1. K$_2$S [P6$_3$/mmc]: DFT (LDA) V/N 25.6 Å³/atom [experiment: K2S (Fm-3m): volume 33.65 Å³/atom (diffraction)]
2. PtPdNi2Si4 [Pm], +0.8% biaxial strain in the (010) plane: DFT (PBEsol) V/N 13.3 Å³/atom
3. Al2O3 [R3m]: DFT (PBEsol) V/N 9.1 Å³/atom [experiment: Al2O3 (R-3c): volume 8.47 Å³/atom (diffraction)]
4. Mg$_2$AsCl [P3m1], -1.2% biaxial strain parallel to (0001): PBE+D3(BJ) V/N 22.4 Å³/atom
5. HfMo2TiO8 [P2/m]: DFT (r2SCAN) V/N 11.5 Å³/atom
6. Pb2ZrSnO6 [P4mm]: rSCAN V/N 14.0 Å³/atom
7. NiO [R$\bar{3}$m]: SevenNet-0 (machine-learned potential) V/N 9.4 Å³/atom [experiment: NiO (Fm-3m): volume 9.11 Å³/atom (diffraction)]
8. GaB$_3$N$_3$P [P3m1]: GFN1-xTB (tight binding) (remark: doubtful: it relaxed to a cell whose proportions differ from the given one's by over 8%) V/N 11.2 Å³/atom
9. TaCrN$_2$ [P$\bar{6}$m2], under 6 GPa: DFT (PBEsol) V/N 9.3 Å³/atom
10. CuPt-ordered Ga$_2$PAs [R3m]: DFT (LDA) V/N 21.2 Å³/atom
11. CdZnSeTe [Pmm2], -2.4% biaxial strain in the (100) plane: DFT (r2SCAN) V/N 27.7 Å³/atom
12. SnSb$_2$Te$_4$ [I$\bar{4}$m2]: DFT (PBEsol) V/N 32.6 Å³/atom [experiment: SnSb2Te4 (R-3m): volume 31.94 Å³/atom (diffraction)]
13. W [Im-3m]: rSCAN V/N 16.0 Å³/atom [experiment: volume 15.85 Å³/atom (298 K, diffraction)]
14. Li [Im-3m], started as bcc: PW91 V/N 20.4 Å³/atom [experiment: volume 21.63 Å³/atom (293 K, diffraction)]
15. CaGa$_2$C$_2$ [P2/m]: MACE-MPA-0 (machine-learned potential) V/N 15.2 Å³/atom
16. MgSnN$_2$ [P$\bar{6}$m2]: PET-OMat-S (machine-learned potential) V/N 13.3 Å³/atom
17. alpha-Si3N4 [P31c]: DFT (PBEsol) V/N 10.5 Å³/atom [experiment: volume 10.49 Å³/atom (diffraction)]
18. NiAs-type PtSn [P63/mmc]: DFT (PBE) V/N 20.9 Å³/atom [experiment: volume 19.91 Å³/atom (diffraction)]
19. antifluorite Na2S [Fm-3m], +0.8% biaxial strain in the (001) plane: PET-OMat-S (machine-learned potential) V/N 23.8 Å³/atom [experiment: unstrained Na2S (Fm-3m): volume 23.39 Å³/atom (diffraction)]
20. La$_2$LuAlO$_6$ [R$\bar{3}$]: DFT (LDA) V/N 12.3 Å³/atom
21. Cu$_2$AlGaO$_4$ [Imm2], -1% biaxial strain parallel to (001): DFT (r2SCAN) V/N 10.3 Å³/atom
22. HfCo$_2$ [Fd$\bar{3}$m]: DFT (PBEsol) V/N 12.9 Å³/atom [experiment: volume 13.68 Å³/atom (diffraction)]
23. TiNbMo$_2$ [Imm2]: SevenNet-0 (machine-learned potential) V/N 16.5 Å³/atom
24. LiSbS$_3$ [R3c]: DFT (PBE) V/N 20.7 Å³/atom
25. Ti [Im$\bar{3}$m], under 1.5 GPa: PET-OMAD-S (machine-learned potential) V/N 16.2 Å³/atom [experiment: Ti (Im-3m) at ambient pressure: volume 17.68 Å³/atom (298 K, diffraction)]
26. FeNiZnSn [P4mm]: DFT (PBE) V/N 14.6 Å³/atom
27. CdZn$_2$S$_2$Se [I$\bar{4}$m2], +1% uniaxial strain parallel to [100]: Stillinger-Weber (force field) V/N 22.7 Å³/atom
28. hexagonal BN, -0.8% uniaxial strain parallel to [1$\bar{1}$00]: DFT (LDA) V/N 8.7 Å³/atom [experiment: unstrained BN (P63/mmc): volume 9.04 Å³/atom (diffraction)]
29. WMoN$_2$ [P3m1]: DFT (PBEsol) V/N 9.9 Å³/atom
30. SnGeBi2S5 [R3m]: DFT (LDA) V/N 23.7 Å³/atom
31. Mg$_2$ZnN$_2$ [I4/mmm]: PET-OMat-S (machine-learned potential) V/N 12.2 Å³/atom
32. InGa$_3$AlP$_5$ [R3m]: GFN1-xTB (tight binding) V/N 22.8 Å³/atom